With PBE+D3(BJ), we obtain for Sr3PBi (P-6m2) a volume of 41.8 Å³ per atom.
With PBE, we obtain for CdZnO2 (Cm) (-1% biaxial strain in the (001) plane) a volume of 14.5 Å³ per atom.
With PBE+D3(BJ), we obtain for CsCl-type cesium bromide (at 1 GPa) a volume of 37.5 Å³ per atom.
Calculations on Mg2CdZn3O6 (R3) (-1.2% uniaxial strain along [0001]) with PBEsol yield a mean transverse strain of 0.401 %.
With PW91, we obtain for zinc germanium nitride (R3m) (+1.6% biaxial strain in the (0001) plane) a volume of 12.4 Å³ per atom. Experimentally, unstrained ZnGeN2 (Pna21) has a volume of 11.40 Å³/atom (diffraction).
Calculations on HfZrNi2Sn2 (R3m) with LDA yield a calculated band gap of 0.47 eV.
With PBE, we obtain for Pb2Se2VO8Cl (P21) (at 6 GPa) a calculated band gap of 1.08 eV. When Pb2Se2VO8Cl (monoclinic) at ambient pressure is measured, the band gap is 2.41 eV.
Calculations on SrCaAsBr (P4/mmm) with LDA yield a volume of 27.1 Å³ per atom.
With PET-OMAD-S (machine-learned potential), we obtain for Ca5Cl2Br8 (P4/n) a bulk modulus of 32 GPa.
With LDA, we obtain for TaMoN2 (P4/mmm) a density of 12.72 g/cm³, a mean distance to the nearest neighbour of 2.147 Å, a lattice constant a of 3.044 Å, a lattice constant c of 4.294 Å and a mean distance from the Mo site to its 6 nearest neighbours of 2.151 Å.
With r2SCAN, we obtain for La2LuAlO6 (C2/m) a shortest distance from O to its first shell of neighbours of 1.909 Å and a longest distance from O to its first shell of neighbours of 2.376 Å.
Calculations on Co2AlCu (P-6m2) (on the lattice of Co2NiCu) with PBE yield a net magnetic moment of 0.58 μB per atom.
Calculations on Ba2ZrTiO6 (Fm-3m) (-1% biaxial strain in the (001) plane) with PBEsol yield a lowest optical phonon at the zone centre (negative if imaginary) of 90.30 cm⁻¹.
Calculations on Ba2AlTaO6 (P4/mmm) with revTPSS (remark: doubtful) yield a hole mass (harmonic mean over directions) of 1.373 m_e.
With HSE06, we obtain for tantalum arsenide (P6_3/mmc) a calculated band gap of 0.00 eV.
Calculations on Si3NbC4 (Cmmm) with r2SCAN yield a density of 5.074 g/cm³, a mean distance to the nearest neighbour of 2.042 Å, a lattice constant a of 5.973 Å, a lattice constant b of 8.351 Å, a lattice constant c of 2.955 Å and a mean distance from the Si site to its 6 nearest neighbours of 2.068 Å.
Calculations on BaCaTi2O6 (P4mm) (-1% uniaxial strain along [110]) with MACE-MPA-0 (machine-learned potential) yield an energy relative to the unstrained cell of 0.718 meV/atom and a uniaxial stress, positive in tension of -1.751 GPa.
Calculations on WMoSe4 (Pmmn) (-0.5% biaxial strain in the (010) plane) with PET-OMat-S+D3(BJ) (machine-learned potential) yield an energy relative to the unstrained cell of 0.616 meV/atom and a mean in-plane stress, positive in tension of -1.040 GPa.
With PBE, we obtain for CoNiTe2 (P-3m1) (at 5 GPa) a density of states within about 0.2 eV of the Fermi level of 0.733 states/eV per atom and a mean Fermi velocity of 3.495 10⁵ m/s.
With optB88-vdW, we obtain for HfSnO4 (R-3m) a volume of 11.2 Å³ per atom.
With rev-vdW-DF2, we obtain for Pb2CGe (P-4m2) a bulk modulus of 47 GPa.
Calculations on LaBiAl2O6 (R32) with PBE yield a mean electron effective mass of 0.33 electron masses.
With AM05, we obtain for Hf2Zr2TiO10 (R-3m) (remark: doubtful: it includes the strain energy of another functional's geometry) a formation energy of -3.37 eV per atom.
Calculations on WOSe (P-6m2) with rev-vdW-DF2 yield a lowest optical phonon at the zone centre (negative if imaginary) of 16.61 cm⁻¹.